First-principles data

1. V2O5 (P21/c, monoclinic): r2SCAN+rVV10 mean atomic volume 11.1 Å³/atom; vs observed: V2O5 (Pmmn): volume = 12.80 Å³/atom (292 K, diffraction)
2. Sr2CaY2Fe2Nb2As2N6S (I4/mmm): r2SCAN modulus of rigidity 52 GPa, modulus of elasticity in tension 131 GPa
3. CaSmNiFeO6 (Pc, monoclinic): HSE06 D_calc 6.17 g cm⁻³
4. YMoSbO7 (P212121, orthorhombic): r2SCAN+rVV10 formation energy per atom -2.35 eV atom⁻¹
5. Ti4Ru3Cu3 (P4/mmm, tetragonal): r2SCAN mean atomic volume 13.8 Å³/atom
6. ZrWC2 (P4/mmm, tetragonal): r2SCAN magnetization M 0.00 Bohr magnetons per atom
7. SrNi2C2 (I4/mmm, tetragonal): r2SCAN calculated VBM–CBM gap 0.00 eV
8. AlPO4 (I41/amd, tetragonal), (101) facet: r2SCAN surface energy per unit area 0.37 J/m2